At the r2SCAN level, the (010) surface plane of FeSbSe (P2_1/c) (remark: on (010), next to Fe and Sb) shows a kinetic barrier to dissociative adsorption of H2 gas with the r2SCAN meta-GGA of 0.55 eV, a kinetic barrier to dissociation of surface-bound H2 with the r2SCAN meta-GGA of 1.17 eV, an E_TS(H2 dissociation, r²SCAN) of 0.55 eV and a r2SCAN energy of H2 fragments coadsorbed on neighboring sites of -0.16 eV.
According to r2SCAN, the (001) surface plane of MnGa2 (P-1) has a surface energy per unit area of 0.89 J m-2.
At the r2SCAN level, KBiO(SO4) (I-4) shows a net spin moment of 0.00 μB per atom.
According to r2SCAN, Sm3IrIn5 (P321) has a shear modulus of 37 GPa and a modulus of elasticity in tension of 94 GPa.
At the r2SCAN level, Al4SiC4 (P6_3mc) shows a mean atomic volume of 11.2 Å³ per atom. In experiments on it, the volume is 11.20 Å³/atom (298 K, diffraction).
At the an optimally tuned hybrid (PBE-based) level, TlCuZn6Be6S14 (R3) shows a tuned fraction of short-range exact exchange of 31.6 % and a spread of the WF selected for tuning of 2.07 Å².
According to r2SCAN, the (401) surface plane of Zr5Pt2In4 (Pbam) has a surface energy per unit area of 1.46 J m-2.
At the r2SCAN+rVV10 level, RuIrSbTeS2 (P2_1) shows a ρ of 9.13 g/cm³, an energy above the convex hull of competing phases of 80 meV/atom and a crystal binding energy relative to isolated atoms of 4.82 eV atom⁻¹.
At the RPBE level, the (111) surface plane of CaF2-type nickel disilicide shows a RPBE-calculated oxygen adsorption energy ΔE_O* of 0.39 eV, a DFT-RPBE CO adsorption energy of 0.01 eV and a ΔE_O* − ΔE_CO* from RPBE of 0.38 eV.
According to r2SCAN, W9Al (P4/m) has a ρ of 17.69 g/cm³, a crystal binding energy relative to isolated atoms of 7.49 eV atom⁻¹ and a total density of states (TDOS) at E_F of 0.563 per eV per atom.
According to r2SCAN, Cu2Ta4O11 (C2/c) has a bulk modulus B_0 of 189 GPa.
According to r2SCAN, silicon nitride (P2/m) has a mean atomic volume of 11.2 Å³ per atom. As measured, Si3N4 (P63/m) has a volume of 10.39 Å³/atom (150 K, diffraction).